Calculated properties

formula & symmetry & functional & result & experimental value \\
\hline
CuBr & Fm-3m & HSE06 & calculated minimum direct band gap 3.71 eV & CuBr (γ, cubic, F-43m): band gap = 3.08 eV (direct, at low temperature) \\
Zn2NI & Pnma & HSE06 & calculated minimum direct band gap 3.06 eV & - \\
palmierite-type strontium orthovanadate & - & r²SCAN & calculated minimum direct band gap 4.25 eV & band gap = 3.45 eV (powder, 295 K, UV-visible diffuse reflectance) \\
Na2ThF6 & P321 & PBE0 & calculated minimum direct band gap 9.88 eV; density 5.41 g/cm3; signed distance to the hull of all other phases (positive above) -25 meV per atom & - \\
Ca2C & Fm-3m & HSE06 & calculated minimum direct band gap 0.82 eV & - \\
CuSr2F6 & Cmce & HSE06 & calculated minimum direct band gap 5.95 eV & - \\
Au6SeS3 & P2 & r2SCAN+D4 & calculated minimum direct band gap 1.76 eV & - \\
CaNH & Pnma & HSE06 & calculated minimum direct band gap 3.24 eV & - \\
PtLaAsO6 & P312 & HSE06 & calculated minimum direct band gap 4.28 eV & - \\
PtO2 & P-31m & HSE06+D3 & calculated minimum direct band gap 1.96 eV; density 12.23 g/cm3; signed distance to the hull of all other phases (positive above) 107 meV per atom & PtO2 (phase not stated): density = 10200 kg/m³ (298 K) \\
palladium dioxide (PdO2) & P6_3mc & HSE06 & calculated minimum direct band gap 2.90 eV & - \\
cubic barium stannate & Pm-3m & HSE06 & calculated minimum direct band gap 3.08 eV & smallest direct gap = 3.1 eV (cubic perovskite, single crystal, optical transmission) \\
Rh2CdSe4 & Fd-3m & HSE06 & calculated minimum direct band gap 1.50 eV & - \\
Al2Mg7O10 & P2/m & r2SCANh & calculated minimum direct band gap 6.04 eV; density 3.63 g/cm3 & - \\
ZrVF6 & R-3 & HSE06 & calculated minimum direct band gap 3.32 eV & - \\
α-sodium aluminate & R-3m & HSE06 & calculated minimum direct band gap 6.90 eV & - \\
LiSiB & P6_3mc & HSE06 & calculated minimum direct band gap 2.03 eV & - \\
tetragonal lanthanum oxyfluoride & P4/nmm & HSE06 & calculated minimum direct band gap 6.65 eV; density 5.99 g/cm3 & LaOF (CaF2 type, Fm-3m): density = 6 g/cm³ (X-ray density from lattice constants, X-ray diffraction) \\
TiTlF6 & R-3 & r²SCAN & calculated minimum direct band gap 0.69 eV & - \\
BeSr2P2 & Cmc2_1 & HSE06 & calculated minimum direct band gap 1.31 eV; density 3.32 g/cm3 & - \\
cubic BaF2 & Fm-3m & HSE06 & calculated minimum direct band gap 8.88 eV & smallest direct gap = 11.0 eV (far-UV reflectance) \\
Au2HgTeS & P3_1 & HSE06 & calculated minimum direct band gap 2.69 eV & - \\
lithium metaphosphate (LiPO3) & Aem2 & HSE06 & calculated minimum direct band gap 7.91 eV & - \\
Cs2SeS2 & Cmc21 & PBE & calculated minimum direct band gap 1.15 eV & - \\
beryllium chromate (BeCrO4) & I-4 & r²SCAN & calculated minimum direct band gap 2.87 eV & - \\
PaTlS3 & Fd-3m & HSE06 & calculated minimum direct band gap 2.50 eV & - \\
TiAc2O2N2 & I4/mmm & r2SCANh & calculated minimum direct band gap 1.58 eV; density 8.93 g/cm3; signed distance to the hull of all other phases (positive above) 77 meV per atom & - \\
Ni4Zr3Sb4 & I-42m & r²SCAN & calculated minimum direct band gap 1.15 eV & - \\
PtCs4O4 & C2/m & r2SCAN+rVV10 & calculated minimum direct band gap 0.32 eV & - \\
AuXeF7 & P1 & r2SCAN+D4 & calculated minimum direct band gap 2.22 eV & - \\
VTlF6 & R-3 & HSE06 & calculated minimum direct band gap 2.82 eV & - \\
InBe2LiTe4 & I-4 & HSEsol & calculated minimum direct band gap 2.05 eV; density 5.15 g/cm3; signed distance to the hull of all other phases (positive above) 24 meV per atom & - \\